| Compound | Space group | Functional | Remark | Average volume per atom [A^3/atom] | experiment |
|---|---|---|---|---|---|
| AgAu3In | C2/c | PBEsol | - | 17.7 | - |
| Mg$_{2}$C | P$\bar{3}$m1 | HSE06 | - | 14.8 | - |
| MnNiAl$_{2}$ | P4/mmm | rVV10 | - | 12.6 | - |
| Mg$_{2}$Pd$_{3}$AuZn$_{10}$ | Cm | r2SCAN | - | 15.2 | - |
| NbCoB$_{2}$ | Pnma | PET-OMAD-S (machine-learned potential) | - | 9.4 | volume 9.72 Å³/atom (diffraction) |
| Mn2Fe3Co2 | C2/m | MACE-MPA-0 (machine-learned potential) | - | 11.4 | - |
| Pd$_{7}$PtSn | Fmm2 | r2SCAN | - | 15.5 | - |
| LaAsTe | Pnma | MACE-MPA-0 (machine-learned potential) | - | 29.0 | volume 28.05 Å³/atom (153 K, diffraction) |
| La$_{3}$Ni$_{2}$Ge$_{2}$ | Immm | PBEsol | - | 22.8 | - |
| VNbO$_{4}$ | I4$_{1}$/a | r2SCAN+D3(BJ)-ATM | - | 10.0 | - |
| Ga2AlAs3 | C2 | r2SCAN | - | 22.8 | - |
| CuAlSSe | Ama2 | r2SCAN | - | 20.0 | - |
| CuGaSe2 | I-42m | MS2 | - | 23.6 | CuGaSe2 (I-42d): volume 21.76 Å³/atom (293 K, diffraction) |
| YAuSi | P6$_{3}$mc | optB88-vdW | doubtful: it relaxed to a cell whose proportions differ from the given one's by over 8% | 20.6 | volume 20.03 Å³/atom (diffraction) |
| orthorhombic WB | - | r2SCAN+rVV10 | - | 10.3 | WB (I41/amd): volume 10.27 Å³/atom (diffraction) |
| tetragonal double perovskite Ba$_{2}$YTaO$_{6}$ | - | HSE06 | - | 15.0 | - |